First-principles data

Formula & Space group & Functional & Result & measured \\
\hline
cotunnite-type SnCl2 & Pnma & r²SCAN+rVV10 & cell volume per atom 26.2 Å3/atom & volume = 26.49 Å³/atom (diffraction) \\
BaThBr6 & Pmma & r²SCAN+rVV10 shifted to the HSE06 gap & index of refraction along a at a wavelength of 589 nm 2.08; b-axis refractive index at 589 nm 2.12; refractive index for 589 nm light polarised parallel to the c-axis 2.06 & - \\